We ran r²SCAN on Co2GeAs3 (P2_1) and found that its incompressibility is 134 GPa.

We ran r2SCAN+rVV10 on NaSb2Te4 (R-3m) and found that its exfoliation energy per unit area is 21.1 meV/Å² and its E_exf (no vdW term) is 6.2 meV/Å².

When the Cu2Ti2GeSi(110) surface (P4/nmm) is calculated with r²SCAN, the specific surface energy is 1.74 J/m^2.

We ran HSE on ZnP2 (Pna2_1) and found that its theoretical Eg (direct) is 2.55 eV. Experimentally, ZnP2 (P43212) has a smallest direct gap of 2.46 eV (at an unstated temperature).

We ran r²SCAN on NiTb4Li (Cmc2_1) (remark: 4f moments left out) and found that its net spin moment is 0.05 μB/atom.

We ran the study of a defect (r2SCAN, against HSE06's band edges, with one trapped carrier's self-interaction removed) on substitutional boron on the carbon site in tetragonal BaCN2 and found that its defect formation energy at mid-gap under the most favorable growth conditions is 1.37 eV.

When the ThCeO4(01-12) surface (R-3m) is calculated with r2SCAN+rVV10, the specific surface energy is 1.11 J/m^2.

We ran r²SCAN on the Pd2RhAs6(001) surface (Pbca) (remark: on (001), S next to Pd, H to As) and found that its ΔE‡_diss(H2S*, r²SCAN) is 0.34 eV, its r2SCAN transition-state energy for H2S dissociation is -0.1 eV and its dissociative chemisorption energy of H2S with fragments on neighbouring sites at the r²SCAN level is -0.29 eV.